First-principles data

Task: estimate the r2SCANh result for monoclinic Sc₂Ti₂O₇ (space group C2/m, monoclinic).
Answer: computed band gap 5.2 eV

Task: estimate the r²SCAN result for a (110) slab of cubic samarium stannate (space group Fd-3m, cubic) (remark: 4f levels left out).
Answer: semi-local DFT electron affinity (EA) 2.28 eV and ionization energy (IE) calculated with a semilocal XC functional 5.88 eV

Q: What does HSE06 give for monoclinic strontium tellurite (space group P2₁/m, monoclinic)?
A: The formation enthalpy is -1.9 eV atom⁻¹.

Q: What does r²SCAN give for a (001) slab of tetragonal Sc₅MgCo₄ (space group P4/mmm, tetragonal) (remark: on the Sc side of (001), C next to Sc, H to Co and Sc)?
A: The r2SCAN dissociative adsorption energy of CH₄ (adjacent fragments) is -0.74 eV.

Task: estimate the r2SCAN, initial state alone result for Zr2InN (space group P63/mmc) (element: N).
Answer: mean N 1s core-electron binding energy (CEBE) neglecting final-state effects 397.57 eV and range of initial-state N 1s binding energies across sites 0.00 eV

Q: What does r2SCAN+rVV10 give for a (110) slab of orthorhombic RbGdHgS₃ (space group Cmcm, orthorhombic)?
A: The E_surf is 0.5 J m-2.

Task: estimate the HSE06 with spin-orbit coupling result for CuAu-ordered Ga₀.₅Al₀.₅As (space group P-4m2, tetragonal).
Answer: HSE06 direct–fundamental gap difference including SOC 0.07 eV and SOC-induced band gap narrowing (HSE06) 0.11 eV

Task: estimate the HSE06 result for tetragonal Ge₂BSb (space group I-42d, tetragonal).
Answer: computed Eg^dir 0.38 eV and computed Eg (with SOC) 0.12 eV

Task: estimate the r2SCAN+rVV10 result for rhombohedral distrontium nitride (space group R-3m, rhombohedral).
Answer: formation enthalpy -0.7 eV atom⁻¹

Task: estimate the RPBE result for a (010) slab of orthorhombic MgHf₂N₃ (space group Pnma, orthorhombic).
Answer: DFT (RPBE) adsorption energy for H* -0.12 eV

Q: What does an estimate of Ce³⁺'s light (PBEsol ΔSCF and a learned potential's force constants) give for monoclinic K₂TlGdI₆ (space group C2, monoclinic)?
A: The estimated Ce³⁺ Stokes shift is 0.14 eV and the predicted full width at half maximum of each of the two Ce³⁺ emission sub-bands at 300 K is 145 meV.

Task: estimate the OFR2 result for tetragonal FePd₂Au (space group P4/mmm, tetragonal).
Answer: density 13.19 g cm⁻³ and density of states at the Fermi level 0.61 per eV per atom